Crystal	Symmetry	System	Functional	Remark	Result	experiment
titanium dioxide	#62	-	PBEsol	-	energy relative to the rutile phase 34.77 meV atom⁻¹	-
intermetallic CoPtAl₂	#123	-	PET-OMat-S (machine-learned potential)	without LO-TO splitting	highest-frequency Γ mode without LO–TO splitting 406 cm^-1	-
ordered NbAs₀.₂₅P₀.₇₅	#5	ε_biax = +1.5% in the (001) plane	PET-OMAD-S (machine-learned potential)	-	volume per atom 16.4 Å3/atom	-
Zn6CN2Te	Pmn21	+3.6% biaxial strain in the (100) plane, other dimensions held	PBE	-	CBM effective mass 0.14 m_0	-
ordered W₀.₅Mo₀.₅	#65	-	EAM (force field)	-	modulus of rigidity (Hill average) 140.0 GPa; E_VRH 362.2 GPa; energy relative to the CsCl-type phase -11.30 meV atom⁻¹	-
Hg₆S₅Te	#156	-	PET-OMat-S (machine-learned potential)	-	modulus of rigidity (Hill average) 14.84 GPa; E_VRH 40.10 GPa; elastic tensor component C11 63.77 GPa; elastic tensor component C12 36.14 GPa; elastic tensor component C13 31.82 GPa; elastic tensor component C33 77.96 GPa	-
zinc titanium tungsten oxide ZnTiWO₆	#8	under uniaxial strain of +1% in the [100] direction	LDA	-	lattice parameter a 9.591 Å; unit-cell edge length b 3.690 Å; cell length c 6.357 Å; ρ 6.381 g/cm³; ⟨dNN⟩ 1.823 Å; shortest O–X distance (X in the first shell) 1.751 Å	-
vanadium titanium niobium oxide VTiNbO₆	#8	ε_biax = -1.5% in the (001) plane	r2SCAN	-	calculated energy band gap 0.37 eV	-
ordered Si₀.₂₅Ge₀.₇₅O₂	#5	(010) plane strained biaxially by -2.4%, remaining dimensions unchanged	GLLB-SC	-	CBM effective mass 0.57 m_0	-
ruthenium manganese cobalt silicide RuMnCoSi	#216	-	PBE	-	density of states within about 0.2 eV of the Fermi energy 0.539 states/eV per atom; average band velocity magnitude at EF 1.711 10⁵ m/s; spin polarization near EF 95.04 %; maximum local spin moment 2.896 Bohr magnetons	-
ordered In₀.₅Al₀.₅P₀.₅Sb₀.₅	#160	ε_biax = +2% in the (0001) plane	r2SCAN	-	lowest optical-branch frequency at the BZ center (negative for an imaginary mode) 55.16 cm^-1	-
Y₂Si₃N₄O₃	#113	-	PBE	-	volume per atom 12.0 Å3/atom	-
Al₂NCl	#156	-	r2SCAN	doubtful: it includes the strain energy of another functional's geometry	enthalpy of formation -0.76 eV/atom	-
ordered Ga₀.₄Al₀.₆N	#160	strained +3% in shear between [11-20] and [1-100]	PBEsol	-	CBM effective mass 0.24 m_0	-
GeSb2S4	R-3m	-1% biaxial strain in the (0001) plane	r2SCAN+rVV10	-	calculated energy band gap 0.00 eV	-
beta-tridymite SiO2	P63/mmc	-	PBE+D3(BJ)	-	CBM effective mass 0.97 m_0	SiO2 (amorphous): electron mass = 0.5 m_e (film, tunnelling effective mass, thermally grown thin oxide, Fowler-Nordheim tunnelling)
C40 niobium disilicide	-	uniaxially strained by +3% along [1-100], zero transverse strain	AM05	-	calculated energy band gap 0.00 eV	unstrained NbSi2 (P6222): band gap = 0 eV (a metal, no gap)
Ga4As3P	P-43m	-	WC	-	calculated direct gap Eg,dir 0.360 eV	Ga4As3P (alloy, F-43m): band gap = 1.72 eV (film, photoluminescence)
barium copper oxide BaCu₂O₂	#141	ε_biax = -4.5% in the (100) plane	rigid-ion Morse (force field)	-	strain energy per atom 35.90 meV atom⁻¹; mean in-plane normal stress in the tension-positive convention -8.805 GPa	-
tantalum cobalt nickel silicide TaCoNiSi₂	#119	same cell size and shape as HfCoNiSi₂	PBE	-	density of states within about 0.2 eV of the Fermi energy 0.610 states/eV per atom; spin polarization near EF -8.28 %; maximum local spin moment 0.475 Bohr magnetons	-
InGaSeTe	R3m	-	LDA	without LO-TO splitting	highest-frequency Γ mode without LO–TO splitting 253 cm^-1	-
Mg₂ZrSiO₆	#146	-	r2SCAN	doubtful	directionally averaged hole effective mass (harmonic mean) 2.492 m_0	-
lanthanum lutetium aluminum oxide LaLu₂AlO₆	#31	-	MACE-MPA-0 (machine-learned potential)	-	lowest optical-branch frequency at the BZ center (negative for an imaginary mode) 38.08 cm^-1	-
ordered GaAs₀.₅P₀.₅	#8	under uniaxial strain of -1% in the [001] direction	revPBE+D3	-	CBM effective mass 0.16 m_0	-